Simulation summary

[revTPSS] palmierite-type Nb2Ba3O8 (space group R-3m, no. 166), -1% (0001) biaxial strain: calculated Eg = 4.81 eV
[DFT-HSE06] Al2In6P3As5 (space group R3m, no. 160): calculated Eg = 1.00 eV
[DFT-HSE06] Rh2Pd2SbAs (space group P4mm), -2% uniaxial strain along [110]: calculated Eg = 0.00 eV
[HSEsol] In3Al3Ga4P4Sb6 (space group Cm, no. 8), pressurized to 1.5 GPa: calculated Eg = 0.64 eV
[DFT-HSE06] Zn6S3Se2Te (space group R3m, no. 160), [0001]–[1-100] shear strain: +3%: calculated Eg = 1.25 eV
[HSE12s] TiRh3 (space group Pm-3m): calculated Eg = 0.00 eV [measured: band gap 0 eV (a metal, no gap)]
[r²SCANh] Ca3AsBrCl2 (space group P4/mmm): calculated Eg = 2.64 eV
[DFT-PBEsol] AlPd2Sr2 (space group Fdd2, no. 43), (001) in-plane biaxial strain of +2%, no out-of-plane cell relaxation: calculated Eg = 0.00 eV
[DFT-r2SCAN] In3S4 (space group Fd-3m, no. 227), +0.5% strain applied along the [001] axis: calculated Eg = 0.00 eV
[DFT-HSE06] triuranium silicide (space group I4/mcm, no. 140): calculated Eg = 0.00 eV [measured: band gap 0 eV (metallic, no gap)]
[B3LYP] BiAcK2Se4 (space group P2/m, no. 10): calculated Eg = 2.75 eV
[DFT-HSE06] MnCoB2 (space group Pmc21), at 2 GPa (remark: doubtful: the cell isn't fully relaxed): calculated Eg = 0.00 eV
[DFT-HSE06] NaBe4Bi3 (space group R-3m): calculated Eg = 0.00 eV
[vdW-DF2] ZnN6 (space group C2, no. 5): calculated Eg = 3.43 eV
[DFT-r2SCAN] MnNaKCl6 (space group P312, no. 149): calculated Eg = 1.69 eV
[PBEsol+D3(BJ)] AlGa7Te3Se5 (space group P3m1, no. 156), pressurized to 2 GPa: calculated Eg = 0.47 eV
[HSE06+D3] AgInP2SeS5 (space group P1): calculated Eg = 2.20 eV
[DFT-HSE06] AlAg7 (space group Fm-3m, no. 225): calculated Eg = 0.00 eV
[DFT-HSE06] AlCoMg2 (space group P63/mmc, no. 194), in the unit cell of Mg2PtAl: calculated Eg = 0.00 eV
[r²SCAN+rVV10] NbWMoTe6 (space group P3m1): calculated Eg = 0.00 eV
[DFT (LDA)] Ru3V5 (space group P4/mmm, no. 123), (001) in-plane biaxial strain of +2.25%, no out-of-plane cell relaxation: calculated Eg = 0.00 eV
[DFT-HSE06] In8As7Sb (space group P-4m2): calculated Eg = 0.31 eV
[evGW0@r²SCAN] butter of arsenic (space group R-3, no. 148), pressurized to 3 GPa: calculated Eg = 5.66 eV
[DFT (LDA)] ReSnNb2Se8 (space group Cm, no. 8), +1.5% strain applied along the [010] axis: calculated Eg = 0.00 eV
[DFT-PBEsol] Cs3AgH4 (space group Imm2): calculated Eg = 2.10 eV
[DFT-PBEsol] PtMnTe (space group R3m, no. 160), -0.5% strain applied along the [1-100] axis: calculated Eg = 0.00 eV
[MS2] distrontium stannate (space group P42/ncm, no. 138), +3.6% (001) biaxial strain: calculated Eg = 2.90 eV [measured: unstrained Sr2SnO4 (Cmce): optical gap 4.6 eV (roughly, at an unstated temperature, by optical absorption)]
[DFT-HSE06] NiIrP (space group P4/nmm, no. 129): calculated Eg = 0.00 eV
[HSEsol] CuIr3Ti2Si4 (space group P-4m2, no. 115), in the unit cell of Zr2Ir3CuSi4: calculated Eg = 0.00 eV
[DFT-HSE06] Pt3Ta (space group Pm-3m, no. 221), +2% (110) biaxial strain: calculated Eg = 0.00 eV
[r²SCAN+D3(BJ)] Nb2FeS6 (space group Cm, no. 8), +0.8% strain applied along the [010] axis: calculated Eg = 1.25 eV
[DFT-r2SCAN] Nb5B6 (space group Cmmm, no. 65), -1.6% (100) biaxial strain: calculated Eg = 0.00 eV